First-principles data

According to HSE06, As1 Er1 O1 Zn1 (R-3m, No. 166) (cell parameters taken from LaZnAsO) (remark: doubtful: the run may have ended in a false, metastable or unconverged electronic or spin state) has a net spin moment of 0.7 μB per atom.

At the GGA-PBEsol level, Cu1 Gd1 O1 Se1 (P4/nmm, No. 129) (ε_[100] = +0.75%, uniaxial) shows a net spin moment of 1.8 μB per atom.

According to HSE06, FeIr2Rh intermetallic (I-4m2, No. 119) (pressure: 6 GPa) has a net spin moment of 1.0 μB per atom.

At the HSE06 level, CoPt3 (Pm-3m) (-1.5% biaxial strain in the (001) plane) shows a net spin moment of 0.8 μB per atom. In the lab, unstrained Co0.25Pt0.75 (Pm-3m) shows a saturation moment per atom of 0.61 μB.

According to MS0, the nickel rhodium fluoride NiRhF6 (R-3, No. 148) has a net spin moment of 0.4 μB per atom.

At the WC level, W3Fe5 (P4/mmm) shows a net spin moment of 1.2 μB per atom.

According to r²SCAN, PtNi5 intermetallic (P-6m2, No. 187) (-1.5% biaxial strain parallel to (0001)) has a net spin moment of 0.7 μB per atom.

At the GGA-PBEsol level, the nickel gallium oxide NiGaO3 (P6_3/mmc, No. 194) (-1% biaxial strain parallel to (11-20)) shows a net spin moment of 0.2 μB per atom.